{"formula": "(11-20) ScTiCN surface", "sg": "No. 160", "case": "4.7 Å thin film", "xc": "DFT-PBE", "remark": "doubtful", "DOS within ~0.2 eV of E_F [states/eV per atom]": 0.332}
{"formula": "(11-20) ordered Ga0.8Al0.2As surface", "sg": "No. 8", "case": "6.0 Å thin film", "xc": "DFT-PBEsol", "surface energy [J m-2]": 0.75}
{"formula": "(0001) alpha-quartz germanium oxide surface", "case": "9.5 Å thin film", "xc": "DFT-PBEsol", "IP [eV]": 8.24}
{"formula": "(11-20) ordered InAs0.5Sb0.5 surface", "sg": "No. 156", "case": "9.0 Å thin film", "measured": "InAs0.5Sb0.5 (alloy, zinc blende, F-43m): band gap = 0.11 eV (film, 5 K, magneto-infrared transmission)", "xc": "DFT-HSE06", "calculated minimum direct band gap [eV]": 1.411}
{"formula": "TiGeSi2N4O2", "sg": "P1", "xc": "DFT-PBEsol", "m_e* [m_0]": 1.93}
{"formula": "TiIrBr6", "sg": "C2", "case": "sheet, 1 layer", "xc": "DFT-HSE06", "maximum spin magnetic moment on a single atom [μB]": 0.929}
{"formula": "HfZrSe4", "sg": "P21/m", "case": "(010) surface, 4.0 Å film", "xc": "DFT-r2SCAN", "calculated minimum direct band gap [eV]": 1.857}
{"formula": "Hf3CN2", "sg": "C2/m", "case": "(100) surface, 9.7 Å film", "xc": "DFT-r2SCAN", "DOS within ~0.2 eV of E_F [states/eV per atom]": 0.413}
{"formula": "TaNbO5", "sg": "Pm", "case": "N substituting for O (next to 2 Ta), 1 in 20", "xc": "DFT-PBEsol", "calculated occupied-unoccupied gap [eV]": 0.567}
{"formula": "AlGa2Nb3N8", "sg": "Pm", "xc": "DFT (LDA)", "mass density [g/cc]": 4.748, "average nearest-neighbor distance ⟨d_NN⟩ [Å]": 1.868, "unit-cell parameter a [Å]": 8.278, "b-axis length [Å]": 3.261, "cell parameter along the c axis [Å]": 8.310, "conventional unit-cell parameter β [°]": 119.7}
{"formula": "Fe7Co", "sg": "No. 229", "case": "neutral Fe vacancy (next to 8 Fe), supercell size: 32 atoms, chemical potential limit: Fe-rich", "xc": "SevenNet-l3i5 (machine-learned potential)", "formation energy [eV]": 1.56}
{"formula": "TaMoC2", "sg": "No. 187", "xc": "DFT-r2SCAN", "DOS within ~0.2 eV of E_F [states/eV per atom]": 0.504, "⟨v_F⟩ [10⁵ m/s]": 3.751}